DFT results

MnNiCaGe2 [I-4m2, #119] by DFT (PBEsol) → transverse wave speed cT in a polycrystalline solid 2.740 km/s, elastic Debye temperature θD 356.9 K
PbSn3TeSe3 [Amm2] by DFT (PBEsol) (remark: doubtful: the cells may differ in a second way, such as a distortion that only some of them made, so their differences needn't come from the stated change) → ω_max(Γ) of the simulation cell 142.2 cm⁻¹, ΔE_mix vs. Cmmm PbSn3Te4 and Cmmm PbSn3Se4 13.83 meV atom⁻¹
V2Ag2MgBaO8 [P-3, #147], +1.5% uniaxial strain along [1-100] by r2SCAN meta-GGA → energy relative to the unstrained structure 0.977 meV atom⁻¹, σ (uniaxial, tension positive) 1.532 GPa
In4ScLuS8 [C2/m, #12] by DFT (PBEsol) (remark: without LO-TO splitting) → highest-frequency Γ mode without LO–TO splitting 295 cm⁻¹
wurtz-stannite GaCd2AgS4 by r2SCAN meta-GGA → cell volume per atom 23.5 Å³/atom; vs measured: volume = 23.30 Å³/atom (293 K, diffraction)
Zn2CdS2Te [Imm2, #44] by PET-MAD-S 1.6 (machine-learned potential) → formation energy from the elements -0.78 eV per atom
ordered AlAs0.5Sb0.5 [P3m1, #156], -3.6% biaxial strain in the (10-10) plane by PET-MAD-S 1.6 (machine-learned potential) → cell volume per atom 25.0 Å³/atom
wurtzite GaN [P63mc] by r2SCAN meta-GGA → elastic Debye temperature θD 631.1 K; vs measured: Debye temperature = 592 K (calorimetric, T→0 limit from published cryogenic heat capacities)